Calculated properties

rigid-ion Morse (force field) gives CaZn3O4 (calcium zinc oxide) (Amm2, no. 38) a shear modulus (VRH average) of 15.53 GPa, a polycrystalline Young's modulus (Hill) of 44.61 GPa, a Poisson's ratio (Voigt–Reuss–Hill average) of 0.436, a polycrystalline longitudinal sound velocity of 5.402 km/s, a v_t (polycrystal) of 1.817 km/s and a Debye temperature Θ_D from the average sound velocity of 260.1 K.
HSE06 predicts that PbMg2SSe2 (P-3m1) has a computed energy gap of 1.62 eV.
PBE+D3(BJ) predicts that SnPtS4 (tin platinum sulfide) (P2/m, no. 10) has a computed minimum direct band gap of 1.113 eV.
SevenNet-0 (machine-learned potential) gives InAuO (indium gold oxide) (P4/mmm, no. 123) (remark: doubtful: it relaxed to a cell whose proportions differ from the given one's by over 8%) a single-crystal elastic constant C11 of 112.8 GPa, a single-crystal elastic constant C12 of 119.2 GPa, a single-crystal elastic constant C13 of 58.25 GPa, a single-crystal elastic constant C33 of 141.2 GPa and a single-crystal elastic constant C44 of 5.83 GPa.
PBE gives In2Al2BN5 (R3m, no. 160) (under an applied pressure of 3 GPa) a volume change of -1.795 %.
PBE predicts that HfFePdSi2 (I-4m2) has a volumetric mass density of 8.991 g/cm3, a ⟨d_NN⟩ of 2.445 Å, a unit-cell edge length a of 3.845 Å, a cell length c of 9.918 Å and a ⟨d_NN⟩ (Hf site, 16-fold coordination) of 3.044 Å.
r²SCAN predicts that CdP2 (cadmium diphosphide) (I4_122, no. 98) has an E_f of -0.18 eV/atom.
r²SCAN predicts that Li2AuP (lithium gold phosphide) (P6_3/mmc, no. 194) ((0001) in-plane biaxial strain of +2.4%) (remark: without LO-TO splitting) has a top zone-centre optical mode of 436 cm^-1.
PBEsol gives the Co-Ru-Al compound CoRuAl2 (P4/mmm, no. 123) a B_0 of 203 GPa.
SevenNet-l3i5 (machine-learned potential) gives CsAg3O2 (cesium silver oxide) (P-3m1, no. 164) an E_f of -0.41 eV/atom.
PBEsol predicts that the Nb-Ru-Al compound Nb3Ru8Al (R3m, no. 160) has a mean atomic volume of 15.0 Å³ per atom.
PET-OMAD-S (machine-learned potential) predicts that orthorhombic platinum monosilicide (+1.6% [001] uniaxial strain) has a mean atomic volume of 14.9 Å³ per atom. As measured, unstrained PtSi (Pnma) has a volume of 14.79 Å³/atom (diffraction).
r²SCAN predicts that Cd2HgZn3S6 (cadmium mercury zinc sulfide) (P3m1, no. 156) has an average electron effective mass of 0.16 m_0.
PBE predicts that GaPSe4 (I-4, no. 82) has a lowest q = 0 optical phonon frequency ν_opt (minus sign if imaginary) of 49.14 cm^-1, a direction-averaged optical dielectric constant of 6.986 and a mean long-wavelength refractive index of 2.643.
PET-OMAD-S (machine-learned potential) gives ordered Ga0.25Al0.75N (P-43m, no. 215) ((001) in-plane biaxial strain of -1%) a total energy per atom referenced to zero strain of 1.794 meV atom⁻¹ and an average in-plane normal stress (+ tensile, − compressive) of -2.755 GPa.
PET-MAD-S 1.6 (machine-learned potential) gives ordered AlSe0.5S0.5 (P-6m2, no. 187) (remark: doubtful: it includes the strain energy of another functional's geometry) a total energy with respect to the P-3m1-ordered phase of -0.702 meV atom⁻¹.
MACE-MPA-0 (machine-learned potential) predicts that AlP (aluminum monophosphide) (Pa-3, no. 205) (with the lattice vectors of AlAs) has a B_0 of 50 GPa. Experiment gives unstrained AlP (F-43m) a bulk modulus of 95 GPa.
WC predicts that tetragonal WSi2 (I4/mmm) (-1.5% uniaxial strain along [100]) has a mean atomic volume of 13.4 Å³ per atom. Measurements on unstrained WSi2 (I4/mmm) find a volume of 13.48 Å³/atom (diffraction).
PBEsol predicts that ScYN2 (scandium yttrium nitride) (C2/m, no. 12) has an E_f of -1.94 eV/atom.
PBEsol predicts that GaAl2N3 (gallium aluminum nitride) (P-3m1, no. 164) (+3.6% biaxial strain parallel to (10-10), zero out-of-plane strain) has a total energy per atom referenced to zero strain of 41.98 meV atom⁻¹ and an average in-plane normal stress (+ tensile, − compressive) of 20.05 GPa.
LDA predicts that ZrGeO4 (zirconium orthogermanate) (I-4m2, no. 119) ((110) in-plane biaxial strain of +3%) has a unit-cell edge length a of 3.780 Å, a cell length c of 10.51 Å, a volumetric mass density of 5.051 g/cm3, a ⟨d_NN⟩ of 1.938 Å, a shortest Zr nearest-neighbour distance of 2.022 Å and a maximum first-shell bond length around zirconium of 2.195 Å.
PW91 predicts that AuCu3Ge4 (P2/m) (on the lattice of AuCu3Sn4) has a D(E) averaged from about 0.2 eV below to about 0.2 eV above E_F of 0.419 states/eV per atom.
LDA gives the Ta-W compound TaW3 (Pm-3n, no. 223) a D(E) averaged from about 0.2 eV below to about 0.2 eV above E_F of 0.670 states/eV per atom.
PBE gives CdInAlO4 (cadmium indium aluminum oxide) (R3m, no. 160) (under an applied pressure of 10 GPa) a mean atomic volume of 12.0 Å³ per atom.